First-principles data

Crystal & Symmetry & Theory & Remark & Magnetic moment [μB per atom] & experiment \\
\hline
Rb3Ag2CuCl8 & C2/m & r2SCAN+U+rVV10 & - & 0.00 & - \\
Ca6PdAg & I4/mmm & DFT (r2SCAN) & - & 0.00 & - \\
ordered Ba0.75Sr0.25 & Cmcm, No. 63 & DFT (r2SCAN) & - & 0.01 & - \\
hcp Dy & - & r2SCAN+D4 & 4f moments left out & 0.59 & saturation moment per atom 10.2 μB (0 K) \\
Ba6RhN & C2/m, No. 12 & r2SCAN+rVV10 & - & 0.00 & - \\
Na2PaGeSe4 & P2/m & r2SCAN+rVV10 & - & 0.00 & - \\
Ba8AuN2 & C2/c & r2SCAN+rVV10 & - & 0.00 & - \\
Cs6I5 & C2/m, No. 12 & r2SCAN+rVV10 & - & 0.00 & - \\
Sr2Ga & C2/m, No. 12 & DFT (r2SCAN) & - & 0.00 & - \\
Cs2NbAt2Br4 & I4/mmm, No. 139 & r2SCAN+rVV10 & - & 0.11 & - \\
Ba8Rh2F & C2/m, No. 12 & r2SCAN+rVV10 & - & 0.00 & - \\
Ba2Zn2I & R-3m, No. 166 & r2SCAN+rVV10 & - & 0.00 & - \\
Sc3AuCN & P-3m1 & DFT (r2SCAN) & - & 0.00 & - \\
CaLa2C & P-3m1, No. 164 & DFT (r2SCAN) & - & 0.00 & - \\
SrBiTeO6 & P-31c & DFT (r2SCAN) & - & 0.00 & - \\
perovskite CaIrO3 & - & DFT (r2SCAN) & - & 0.20 & CaIrO3 (Cmcm): saturation moment per atom 0.008 μB (polycrystal, 5 K, SQUID magnetometry) \\
NiPt3 & P-6m2 & DFT (r2SCAN) & - & 0.45 & - \\
Sr8AgIn2 & C2/m, No. 12 & DFT (r2SCAN) & - & 0.00 & - \\
K3BiF7 & Cm & DFT (r2SCAN) & - & 0.00 & - \\
Ba5AgGa2 & I4/mcm & DFT (r2SCAN) & - & 0.00 & - \\
NiAs2O & C2/m, No. 12 & DFT (r2SCAN) & - & 0.25 & - \\
Fr2N2Br & C2/m, No. 12 & r2SCAN+rVV10 & - & 0.00 & - \\
Sr2VO4 & C2/m, No. 12 & r2SCAN+U & - & 0.00 & - \\
La3TaN4 & Pmn21, No. 31 & DFT (r2SCAN) & - & 0.00 & - \\